Formula, Symmetry, System, Functional, Remark, Result, measured
CdCoAl4, No. 51, -, r2SCAN, -, density of states within about 0.4 eV of the Fermi energy 0.322 states/eV per atom, -
1T-PtS2, -, lattice parameters set to PtSe2 values, PBE+D3(BJ), without LO-TO splitting, highest-frequency Γ mode without LO–TO splitting 303 cm-1, "PtS2 (P-3m1): highest zone-centre phonon = 343 cm⁻¹ (film, Raman)"
NaAuCl2, No. 123, lattice parameters set to NaAgCl2 values, WC, doubtful, density of states within about 0.2 eV of the Fermi energy 0.133 states/eV per atom, -
tetragonal Mo2N, -, "uniaxial strain ∥ [100]: +1.5%, transverse dimensions constant", rev-vdW-DF2, -, density of states within about 0.2 eV of the Fermi energy 0.641 states/eV per atom, -
PdPtSe4O10, No. 2, -, rVV10, doubtful, orientationally averaged effective hole mass (harmonic average) 1.581 mₑ, -
2H delafossite AgAlO2, -, "+4.5% equibiaxial strain in (0001), other strain components zero", WC, -, theoretical bandgap 1.39 eV, unstrained AgAlO2 (Pna21): band gap = 2.95 eV (powder)
CuH2AsO4, No. 33, -1% strain applied along the [010] axis, PBE, -, mean atomic volume 12.9 Å³/atom, -
NbMo3As4, Pm, -1% biaxial strain in the (001) plane, PW91, -, density of states within about 0.2 eV of the Fermi energy 0.582 states/eV per atom, -